Simulation summary

| compound | space group | case | measured | theory | remark | highest optical phonon frequency at Γ [1/cm] |
|---|---|---|---|---|---|---|
| HgZn2CdSeTe3 | #8 | - | - | PET-OMAD-S+D3(BJ) (machine-learned potential) | without LO-TO splitting | 204 |
| AgF2H | #194 | strained +3% in shear between [1-100] and [0001] | - | r2SCAN | without LO-TO splitting | 2020 |
| Ga2AlAsSb2 | Imm2 | on the lattice of Ga2AlPSb2 | - | r2SCAN | without LO-TO splitting | 344 |
| Al2Pt2LaSc | #164 | - | - | MACE-MPA-0 (machine-learned potential) | without LO-TO splitting | 299 |
| Al2Fe2La2C | #12 | ε_biax = +1.6% in the (001) plane | - | HSE12s | without LO-TO splitting | 753 |
| AlGaHgSeTe3 | #1 | - | - | PBEsol | without LO-TO splitting | 341 |
| Ga2Ir2YMg | #164 | ε_biax = -2% in the (0001) plane | - | MACE-MPA-0 (machine-learned potential) | without LO-TO splitting | 283 |
| Ca2BaI6 | #166 | keeping the BaPb2I6 lattice | - | rVV10 | without LO-TO splitting | 189 |
| zinc aluminum selenide | #121 | (110) in-plane biaxial strain of +2%, no out-of-plane cell relaxation | - | HISS | without LO-TO splitting | 413 |
| PbCdF6 | #148 | keeping the MgPbF6 lattice | - | SevenNet-0 (machine-learned potential) | without LO-TO splitting | 506 |
| indium oxide | #12 | - | In2O3 (Ia-3): highest zone-centre phonon = 636 cm⁻¹ (at 10 K, by Raman spectroscopy, on a single crystal) | r2SCAN | without LO-TO splitting | 643 |
| AlGaBeSe4 | #82 | ε_biax = -1.6% in the (001) plane | - | B3LYP+SOC | without LO-TO splitting | 461 |